Simulation summary

Crystal	Symmetry	System	Method	V/N [Å3/atom]	observed
TiVB4	#191	-	DFT (r2SCAN)	8	-
La2PdGe	Amm2	-	r2SCAN+SOC	27	-
KNbO3	Amm2	+1.6% biaxial strain in the (010) plane	r2SCAN+D3(BJ)-ATM	13	unstrained KNbO3 (Amm2): volume 12.94 Å³/atom (diffraction)
SrNiSnGe2	#107	-	hybrid DFT (HSE06)	21	-
Lu2C3N6	C2/m	-	PET-OMAD-S (machine-learned potential)	12	Lu2C3N6 (R32): volume 15.16 Å³/atom (293 K, diffraction)
ScAgTe2	#160	-	hybrid DFT (HSE06)	29	-
In4Bi3N	P-43m	-	optPBE-vdW	33	-
SnCdS2	#123	-	r2SCAN+rVV10	22	-
Al4N3P	P3m1	at 3 GPa	hybrid DFT (HSE06)	12	-
Sr4SbBiO	#107	-	r2SCAN0+SOC	31	-
Sc2CrAuC	#123	under an applied pressure of 4 GPa	mBEEF	16	-
AuCuIn4	P4/mmm	+1% biaxial strain in the (110) plane	OFR2	22	-
ordered Ba0.25Ca0.75Pb2	#155	-	r2SCAN+rVV10+SOC	36	-
ordered Mg0.8Zn0.2O	#139	(001) biaxial strain, ε = +1.2%	DFT (r2SCAN)	9	-
FrLiHgTe2	#119	-	mBEEF	36	-
RhSn	#194	-	SG4	19	RhSn (P213): volume 16.92 Å³/atom (diffraction)
Sc2ZrPd2Pt	Immm	-	hybrid DFT (HSE06)	19	-
NaAu3TiS4	#215	-	DFT-PBEsol	23	-
PbO2	I41/amd	+3% biaxial strain in the (100) plane	DFT (LDA)	16	unstrained PbO2 (P42/mnm): volume 13.88 Å³/atom (diffraction)
Hf2ZrSe5S	#8	-	DFT-PBEsol	24	-
ZrO2	Pbca	-	r2SCAN+SOC	13	ZrO2 (P21/c): volume 11.74 Å³/atom (diffraction)
ScZrZn2	#225	-	revTPSS	18	-
MgZnSSe	Pmm2	+2% biaxial strain in the (001) plane	hybrid DFT (HSE06)	23	-
6H-SiC	P63mc	+2.4% biaxial strain in the (0001) plane	MEAM (force field)	11	unstrained SiC (6-layer polytype, P63mc): volume 10.36 Å³/atom (diffraction)
BaCdBO3F	#174	-	DFT (LDA)	14	-
Nb3MoRu2	Cmmm	-0.75% biaxial strain in the (001) plane	PET-MAD-S 1.6 (machine-learned potential)	16	-
MnFeInGa	#47	(010) biaxial strain, ε = -3%	optB88-vdW	14	-
NbMn4Al	#216	-	DFT-PBEsol	12	-
ZrAu2	#139	-	DFT (LDA)	18	-
ZrAuZn	#38	-	SevenNet-0 (machine-learned potential)	18	-
BaCa2P2	#164	under uniaxial strain of -1.5% in the [11-20] direction	hybrid DFT (HSE06)	31	-
Au4SnSiBi4	#6	(001) biaxial strain, ε = +1.5%	hybrid DFT (HSE06)	26	-